Q: What does r2SCAN+rVV10 give for P4/mmm TiAl(101) on a R3m KBrO3(11-20) substrate?
A: The shortest distance across is 1.81 Å and the interface dipole is -0.201 eV.

Q: What does DFT-r2SCAN give for the interface between copper and niobium?
A: The interface energy is 0.506 J/m² and the work of separation is 3.27 J/m².

Task: estimate the r2SCAN+rVV10 result for P63/mcm Hf5Si3(10-11) on P63/mmc Ho(0001).
Answer: work of separation 3.01 J/m², shortest distance across 2.79 Å and contact potential 0.576 eV

Q: What does r2SCAN+rVV10 with HSE06 band edges give for Pm-3m K3AuO(110) covered by Pnma Sb2S3(101)?
A: The valence offset (film less substrate) is -1.01 eV and the conduction offset (film less substrate) is -0.631 eV.

Task: estimate the DFT-r2SCAN result for an IrTl/amorphous HfSiO4 stack (remark: a learned potential made the glass).
Answer: work function of the parted electrode 3.49 eV and unrelaxed work of separation 0.337 J/m²

Task: estimate the DFT-r2SCAN result for L12 Cu3Au.
Answer: work of adhesion to MgO(001) by r2SCAN 0.46 J/m² and wetting ratio with MgO(001) by r2SCAN 0.15

Q: What does r2SCAN+rVV10 give for P6_3/mmc Nb2GaC(0001) on a Pnma ZrGe(110) substrate?
A: The work of separation is 3.38 J/m², the shortest distance across is 2.62 Å and the contact potential is 1.03 eV.

Q: What does r2SCAN+rVV10 with HSE06 band edges give for R-3m YOF(0001) covered by C2/c LaNbO4(110)?
A: The valence offset (film less substrate) is 0.989 eV and the conduction offset (film less substrate) is -0.409 eV.

Task: estimate the r2SCAN+rVV10 result for C2/c Bi2Se3O10(11-1) on a F-43m GaSb(110) substrate.
Answer: work of separation 0.498 J/m², shortest distance across 1.95 Å and interface dipole 0.491 eV

Task: estimate the DFT-r2SCAN result for L12 ScGa3.
Answer: volume 17 Å³/atom
Experimentally, it has a volume of 17.17 Å³/atom (diffraction).

Task: estimate the r2SCAN+rVV10 result for P6_3/m Ca5P3O12F(11-20) on a P4_2/mnm TiO2(110) substrate, fit 2.
Answer: work of separation 0.748 J/m², shortest distance across 1.84 Å and interface dipole -1.26 eV

Q: What does DFT-HSE06 give for LiGeTe2 (P-1)?
A: The calculated least direct gap is 1.25 eV and the calculated band gap with spin-orbit coupling is 1.04 eV.